Calculated properties

orthorhombic LaBCO, under biaxial strain of +3% in the (001) plane; PBEsol; volume per atom: 14.0 Å3/atom
Be in P63/mmc; vdW-DF (remark: doubtful; without LO-TO splitting); highest-frequency Γ mode without LO–TO splitting: 766 1/cm
tetragonal lanthanum oxide chloride; CHGNet 0.3.0+D3(BJ) (machine-learned potential); volume per atom: 19.2 Å3/atom [measured: volume 19.47 Å³/atom (293 K, diffraction)]
Ga2AlP2As in P3m1, -1% uniaxial strain along [1-100]; GW (G₀W₀@PBE); calculated minimum direct band gap: 2.341 eV
ordered ScGa0.5Al0.5O3 in P-6m2, 16 GPa; LDA; unit-cell edge length a: 3.165 angstrom; c-axis lattice parameter: 11.23 angstrom; crystallographic density Dx: 4.814 g cm⁻³; average nearest-neighbor distance: 1.880 angstrom
SiO2 in P6222, -3% uniaxial strain along [1-100]; PET-OMAD-S (machine-learned potential); strain energy: 4.427 meV atom⁻¹; uniaxial stress σ (positive in tension): -3.328 GPa
21R-carborundum; PBEsol; unit-cell edge length a: 3.079 angstrom; c-axis lattice parameter: 52.87 angstrom; crystallographic density Dx: 3.221 g cm⁻³; average nearest-neighbor distance: 1.885 angstrom; shortest distance between silicon and a neighbouring atom: 1.885 angstrom [measured: a = 3.08, c = 52.89 Å (21R); SiC (6H, P63mc): density 3.211 g/cm³ (300 K)]
FeNiB2 in I41md; PBEsol; volume per atom: 7.8 Å3/atom
CuAu-ordered Ga2PAs in P-4m2; GFN1-xTB (tight binding); volume per atom: 23.2 Å3/atom
ordered Ge0.5Si0.5C in P-4m2, (001) in-plane biaxial strain of -2.25%, no out-of-plane cell relaxation; SevenNet-0+D3(BJ) (machine-learned potential); strain energy: 16.88 meV atom⁻¹; mean biaxial stress (tension positive): -11.43 GPa
AuBr (aurous bromide), ultrathin sheet, uniaxially strained in-plane by +1.5%, normal to a shortest lattice vector; TPSS; strain energy: 0.175 meV atom⁻¹; uniaxial stress as force per unit width (positive for tension): 0.096 N/m
TaNbN2 in Amm2, +1% uniaxial strain along [100]; MACE-MPA-0 (machine-learned potential); volume per atom: 10.9 Å3/atom
SnGeS2TeSe, sheet; PBE+rVV10L; WF: 5.24 eV
GaAlNAs in R3m, under biaxial strain of -0.75% in the (0001) plane; PET-OMAD-S (machine-learned potential); volume per atom: 16.3 Å3/atom
cubic lead titanium oxide, initialized in Pm-3m symmetry; PBEsol; volume per atom: 12.0 Å3/atom [measured: PbTiO3 (P4mm): volume 12.62 Å³/atom (298 K, diffraction)]
ordered CdS0.5Se0.5 in Pm, uniaxial [100] strain of -1.5%; HSE06@PBE; calculated minimum direct band gap: 1.599 eV
ordered Sn0.5Si0.5C in P-6m2; r2SCAN+rVV10; incompressibility: 80 GPa
ordered FeSe0.25Te0.75 in P4mm, uniaxial [100] strain of -4.5%; PBE+D3(BJ); c-axis lattice parameter: 12.38 angstrom; crystallographic density Dx: 7.324 g cm⁻³; average nearest-neighbor distance: 2.481 angstrom; minimum distance from Fe to its nearest neighbors: 2.373 angstrom; longest Fe–neighbour distance in the first coordination sphere: 2.587 angstrom; mean lateral strain ε_lat: 1.915 %
Na4SrSe2F2 in P4/mmm, on the lattice of Na4SrTe2F2; LDA; calculated minimum direct band gap: 1.318 eV
Mo6Co7 in R-3m, under biaxial strain of +1.6% in the (0001) plane; SevenNet-l3i5 (machine-learned potential); strain energy: 10.05 meV atom⁻¹; mean biaxial stress (tension positive): 7.709 GPa
IrRhCo2 in R-3m; PBEsol; unit-cell edge length a: 2.620 angstrom; c-axis lattice parameter: 25.00 angstrom; crystallographic density Dx: 13.84 g cm⁻³; average nearest-neighbor distance: 2.572 angstrom; minimum distance from Rh to its nearest neighbors: 2.570 angstrom; longest Rh–neighbour distance in the first coordination sphere: 2.620 angstrom
BaEu3O4 in Pm-3m; PBEsol+U; magnetic moment per atom: 2.62 μB per atom
Cd3Cu4O7 in Imm2; PBEsol; DOS near EF (about ±0.4 eV): 0.358 states/eV per atom; spin polarization ratio near the Fermi energy: -1.23 %; maximum spin magnetic moment on a single atom: 0.072 μ_B
Ti4CN3 in C2/m, +1.6% axial strain along [100] at fixed cross-section; GFN1-xTB (tight binding); strain energy: 3.540 meV atom⁻¹; uniaxial stress σ (positive in tension): 6.061 GPa
CaZn3O4 in Pmm2; PBEsol (remark: doubtful: it relaxed to a cell whose proportions differ from the given one's by over 8%); average electron effective mass: 0.24 m_e
Ag5CuSn2 in Pmm2, uniaxial [100] strain of -1.5%; PBEsol; volume per atom: 17.4 Å3/atom
CuCoPtNi in Pmmm, under biaxial strain of -1.5% in the (100) plane; LDA; volume per atom: 11.4 Å3/atom
LaPbAlTiO6 in F-43m; LDA; volume per atom: 11.1 Å3/atom
VZn2Al in P4/mmm, (100) in-plane biaxial strain of -3%, no out-of-plane cell relaxation; PET-MAD-S 1.6 (machine-learned potential); strain energy: 23.26 meV atom⁻¹; mean biaxial stress (tension positive): -9.789 GPa
Gd2O2Se (gadolinium oxyselenide) in I4/mmm; r²SCAN; maximum spin magnetic moment on a single atom: 6.754 μ_B
Co3Cu in Pmmm; PBEsol; volume per atom: 10.6 Å3/atom
Ba2SiN2Cl2 in C2/m, in the Sr2SiN2Cl2 lattice; r2SCAN+rVV10; calculated minimum direct band gap: 3.752 eV